CHGNet 0.3.0 (machine-learned potential) predicts that CdZnO2 (Cm) (+1.5% biaxial strain in the (001) plane) has a volume of 14.8 Å³/atom.
DFT (PBEsol) predicts that GeSn2N4 (P2_1/m) (external pressure of 5 GPa) has a theoretical energy band gap of 0.76 eV.
GFN1-xTB (tight binding) gives Sn2Si3Ge4C (P3m1) (external pressure of 2 GPa) a volume of 21.8 Å³/atom.
revPBE predicts that InVGe2 (R3m) has a volume of 20.2 Å³/atom.
MACE-MPA-0 (machine-learned potential) predicts that Cu3In3Sb2 (Pmm2) has a minimum optical phonon frequency ω_min at the Γ point (imaginary modes negative) of 30.45 cm-1.
DFT (PBE) predicts that MgZnSSe (P3m1) (-1.5% biaxial strain in the (0001) plane) has a minimum optical phonon frequency ω_min at the Γ point (imaginary modes negative) of 61.38 cm-1.
revPBE gives TiSiO4 (Cmmm) (+1.5% uniaxial strain along [001]) a volume of 9.6 Å³/atom.
DFT (PBE) gives Sc2InAl2N5 (R-3m) (under uniaxial strain of +2% in the [0001] direction, other dimensions fixed) a theoretical energy band gap of 1.42 eV.
GFN1-xTB (tight binding) gives SnSi7C8 (Pm) a me* of 0.54 m0.
r2SCAN+D3(BJ) gives Sb2PI (P3m1) a volume of 28.5 Å³/atom.
DFT (PBE) gives Y2ScInN4 (R3m) an a of 3.386 Å, a lattice parameter c of 32.60 Å, a mass per unit volume of 6.057 g/cm3 and a mean nearest-neighbor separation of 2.358 Å.
DFT (PBE) predicts that HgPbO3 (R32) has a formation enthalpy of -0.57 eV/atom.
CHGNet 0.3.0 (machine-learned potential) predicts that InGa2As3 (I-4m2) (+0.8% biaxial strain in the (001) plane) has a minimum optical phonon frequency ω_min at the Γ point (imaginary modes negative) of 41.92 cm-1.
DFT (PBE) predicts that PrMn5Ga7 (Cm) has a formation enthalpy of -0.21 eV/atom.
DFT (LDA) predicts that TaNb4VN6 (P-6) (uniaxially strained by +1% along [1-100]) has a near-Fermi-level density of states (DOS, window half-width ≈ 0.4 eV) of 0.232 states/eV per atom.
rigid-ion Morse (force field) predicts that ilmenite-type manganese metastannate (+1.5% (0001) biaxial strain) has a volume of 12.4 Å³/atom. In the lab, unstrained MnSnO3 (R-3) shows a volume of 12.02 Å³/atom (diffraction).
DFT (r2SCAN) predicts that Ce2GaSb4As (I4mm) (-2.4% biaxial strain in the (001) plane) has a theoretical energy band gap of 0.00 eV.
HSE06@PBE gives 1T-tin(IV) selenide (uniaxially strained by -2% along [1-100]) a theoretical direct gap Eg,dir of 1.665 eV. In the lab, unstrained SnSe2 (P-3m1) shows a smallest direct gap of 1.62 eV (optical measurement).
DFT (r2SCAN) gives HgV2P4O14 (P-1) a total magnetic moment per atom of 0.19 μB/atom.
PBE0@PBE predicts that GeSiO4 (Cmmm) (under uniaxial strain of +2.4% in the [001] direction, other dimensions fixed) has a theoretical energy band gap of 5.41 eV.
DFT (LDA) gives Sc2GaAlO6 (P-6m2) (-2% (0001) biaxial strain) a hole effective mass mh* harmonically averaged over directions of 1.193 m0, an E_strain of 10.20 meV/atom and a mean biaxial stress (tension positive) of -7.889 GPa.
DFT (r2SCAN) predicts that YSi2 (P6/mmm) has a minimum optical phonon frequency ω_min at the Γ point (imaginary modes negative) of 132.9 cm-1.
revTPSS gives CuNiSn2 (P-3m1) (remark: doubtful: it includes the strain energy of another functional's geometry) a formation enthalpy of -0.20 eV/atom.
DFT (LDA) predicts that a sheet of Ca2CuO2Br2 (+0.8% biaxial strain in its plane) has a near-Fermi-level density of states (DOS, window half-width ≈ 0.2 eV) of 0.134 states/eV per atom, an E_strain of 1.714 meV/atom and an average in-plane stress (tensile positive) of 1.552 N/m.
DFT (LDA) gives SiGe (R-3m) a C33 of 172.0 GPa and a C44 of 49.52 GPa.
DFT (r2SCAN) predicts that WMoN2 (Pmc2_1) (-3% (100) biaxial strain) has an a of 2.917 Å, a lattice constant b of 4.863 Å, a lattice parameter c of 5.488 Å, a mass per unit volume of 13.13 g/cm3, a mean nearest-neighbor separation of 2.126 Å and a shortest Mo–X distance (X in the first shell) of 2.150 Å.
SCAN gives RuCo2TiSi8 (P4/mmm) (same cell size and shape as RuCo2NiSi8) a near-Fermi-level density of states (DOS, window half-width ≈ 0.4 eV) of 0.413 states/eV per atom.
PBE0@PBE predicts that GaAlN2 (P4/mmm) has a theoretical direct gap Eg,dir of 4.166 eV.
DFT (LDA) gives trigonal tellurium (-3% (0001) biaxial strain) an E_strain of 9.181 meV/atom and a mean biaxial stress (tension positive) of -1.642 GPa.
DFT (PBEsol) predicts that BaPbTi2O6 (Pmm2) (-0.8% biaxial strain in the (010) plane) (remark: doubtful) has a me* of 0.67 m0.
GFN1-xTB (tight binding) predicts that carborundum (Imm2) has a bulk modulus of 183 GPa. Measurements on SiC (zinc-blende (B3, 3C), F-43m) find a bulk modulus of 228 GPa (powder, 300 K, in situ synchrotron XRD).
DFT (PBEsol) predicts that LiInCl4 (R-3m) has a theoretical energy band gap of 2.01 eV.